Calculated properties

crystal & space group & case & functional & remark & result & expt. \\
\hline
CuScO₂ (copper scandium oxide) & R3m & at 1.5 GPa & PET-MAD-S 1.6 (machine-learned potential) & - & mean atomic volume 12.4 A^3/atom & CuScO2 (P63/mmc) at ambient pressure: volume = 12.79 Å³/atom (300 K, diffraction) \\
Hg₂SSe & Cm & - & GGA-PBEsol & - & mean atomic volume 27.2 A^3/atom & - \\
21R-SiC & R3m & -1.6% biaxial strain in the (0001) plane & GGA-PBEsol & - & effective mass of electrons 0.50 m₀ & unstrained SiC (α, wurtzite, P63mc): electron mass = 0.6 m_e \\
CuFe₃O₂F₆ & P2₁/c & - & PBE+U & - & ΔHf -2.14 eV atom⁻¹ & - \\
TiSTe & - & sheet, uniaxial ε = +1% along the shortest lattice translation & r2SCAN+SOC & - & E_strained − E_unstrained 0.650 meV per atom; uniaxial stress as force per unit width (positive for tension) 0.602 N/m & - \\
Na₂MgZn & P6₃/mmc & - & PET-MAD-S 1.6 (machine-learned potential) & - & ΔHf 0.08 eV atom⁻¹ & - \\
ZrSi₅C₆ & P3m1 & - & GFN1-xTB (tight binding) & - & mean atomic volume 12.2 A^3/atom & - \\
Cu₂InGaO₄ & P3̄m1 & - & GGA-PBE & - & mean atomic volume 12.7 A^3/atom & - \\
InGaO₃ & Cm & uniaxial [010] strain of +2%, laterally clamped & SevenNet-0 (machine-learned potential) & - & E_strained − E_unstrained 3.393 meV per atom; axial stress under uniaxial loading (tensile positive) 4.199 GPa & - \\
ScInC₃N₆ & R3c & - & GGA-PBEsol & - & mean atomic volume 13.8 A^3/atom & - \\
TaNbV₂N₄ & Pm & - & LDA & doubtful: it includes the strain energy of another functional's geometry & ΔHf -1.75 eV atom⁻¹ & - \\
LuNbO₄ (lutetium orthoniobate) & P4̄m2 & at 10 GPa & HSE06@PBE & - & computed Eg (direct) 4.482 eV & - \\